Calculated properties

PBE+D3(BJ) run on Nb5S8 (space group C2/m, no. 12) finished: lattice constant a = 24.94 Å, b-axis lattice constant = 3.247 Å, cell parameter along the c axis = 5.719 Å, theoretical density = 5.295 g/cm³, average nearest-neighbor distance = 2.450 Å, lattice angle β of the conventional cell = 102.5 degrees
HSE06 run on BiSb3Se6, two-dimensional crystal finished: calculated energy gap = 1.03 eV
r2SCAN run on Zn5MgO6 (space group R3, no. 146), V_O^0 center (site 3 of 4), 24-atom cell finished: avg. 1NN radial relaxation around the defect (+ outward, − inward) = -0.134 Å, largest atomic shift in the host crystal = 0.198 Å
CHGNet 0.3.0 (machine-learned potential) run on Ti2NiCoO6 (space group R3, no. 146) (remark: not the ground state) finished: volume per atom = 10.5 Å^3/atom
LDA run on layered hexagonal AlN, (11-20) surface, 5.0 Å film finished: calculated energy gap = 2.06 eV; vs lab value: bulk AlN (wurtzite, P63mc): band gap 5.9 eV (300 K)
PBEsol run on MoPAs (space group Cm), neutral Mo-on-As antisite (6-fold site), 36-atom cell, from the pure elements finished: defect formation energy = 2.04 eV
rev-vdW-DF2 run on GeSb2Se4, Bi_Sb center (site 2 of 2) in a sheet, 1 in 8 (remark: doubtful) finished: EA = 5.79 eV
PBE run on SnTiSr2O6 (space group I4/m, no. 87), (1 0 0) surface, 8.5 Å film finished: average nearest-neighbor distance = 2.057 Å, height difference between the highest and lowest nuclei in the film = 7.915 Å, shortest interatomic distance = 1.765 Å
PBE run on InCuSe2 (space group R3m, no. 160), (11-20) surface, 4.2 Å film finished: IP = 5.28 eV; vs lab value: InCuSe2 (I-42d): ionisation energy 5.65 eV (single crystal, (011) face, photoelectron spectroscopy)
r2SCAN run on Zr3HfCN3 (space group Pmmm, no. 47), N_C^0 center, 32-atom cell finished: DOS near EF (about ±0.4 eV) = 0.293 states/eV per atom
HSE06@PBE run on Ge4Si (space group C2/m), (100) surface, 17.1 Å film, hydrogen-capped finished: IP = 4.73 eV
MACE-MPA-0 (machine-learned potential) run on Ti5ZrO6 (space group P-6, no. 174) finished: E_form = -2.50 eV atom⁻¹
BLYP run on ZrP2 (space group Pnma) (remark: doubtful: it includes the strain energy of another functional's geometry) finished: E_form = -0.81 eV atom⁻¹
PBEsol run on ordered Si0.5Sn0.25Ge0.25 (space group Cm, no. 8) finished: alloy formation enthalpy from the P63mc parent compounds SiSn and SiGe = 14.41 meV/atom
vdW-DF-cx run on ordered HfS0.5Se1.5 (space group P3m1, no. 156), S_i^0 center, under -2% of biaxial strain in the (0001) plane, 24-atom cell, from the pure elements (remark: doubtful) finished: defect formation energy = 1.23 eV
SevenNet-l3i5 (machine-learned potential) run on Ge2SiC (space group R3m, no. 160), (11-20) surface, 3.5 Å film finished: specific surface energy = 0.83 J/m2
SCAN run on W3Ge2Si4 (space group C2/m, no. 12), (0 1 0) surface, 4.6 Å film finished: DOS near EF (about ±0.2 eV) = 0.529 states/eV per atom
PET-MAD-S 1.6 (machine-learned potential) run on quartz-type GeO2 finished: volume per atom = 13.7 Å^3/atom; vs lab value: volume 13.53 Å³/atom (diffraction)
PBEsol run on CoMnS2 (space group R-3m, no. 166) finished: net magnetization = 1.11 μB per atom
r2SCAN run on ordered Sn0.5Si0.5O2 (space group I-4, no. 82), Bi_Si center, 1 in 5 finished: calculated largest gap near EF = 2.014 eV, calculated E_gap (HOMO-LUMO) = 0.628 eV
PBEsol run on face-centered cubic Pd, Al_Pd center, 1 in 27 (remark: doubtful) finished: DOS near EF (about ±0.4 eV) = 1.347 states/eV per atom
PBE run on InAuSe2, V_Au^0 center in a sheet, 36-atom cell (remark: doubtful) finished: E_vac − EF = 4.66 eV
PBE run on ordered InP0.2As0.8 (space group R3m, no. 160), (11-20) surface, 4.3 Å film finished: IP = 5.05 eV
PET-OMat-S (machine-learned potential) run on GeSi4C (space group P3m1, no. 156), Si_C^0 center, 24-atom cell, from the pure elements finished: defect formation energy = -1.50 eV
SCC-DFTB (tight binding) run on 4H hexagonal Ag finished: DOS near EF (about ±0.2 eV) = 0.345 states/eV per atom, average Fermi velocity = 11.38 10⁵ m/s
r2SCAN run on B1 ScP, (1 1 0) surface, 9.3 Å film finished: E_vac − EF = 4.37 eV
PBEsol run on cubic AlP, (1 1 0) surface, 11.6 Å film finished: specific surface energy = 1.00 J/m2
PBEsol run on Pt2GeSi (space group Pmn21), Ga substituting for Ge, 25% Ga finished: DOS near EF (about ±0.4 eV) = 0.234 states/eV per atom
LDA run on 9R-ZnS, (11-20) surface, 5.8 Å film finished: specific surface energy = 0.67 J/m2
PBEsol run on fergusonite NbYO4, (0 1 0) surface, 5.5 Å film finished: specific surface energy = 1.29 J/m2
optB88-vdW run on ordered Ge0.25Si0.75 (space group Pmn21, no. 31), V_Si^0 center (next to 1 Ge and 3 Si), 32-atom cell, Si-rich (remark: doubtful: it includes the strain energy of another functional's geometry) finished: defect formation energy = 3.31 eV
LDA run on ordered Hf0.5Ti0.5B2 (space group P6/mmm, no. 191), Ag_Ti center, 1 in 4 finished: DOS near EF (about ±0.4 eV) = 0.169 states/eV per atom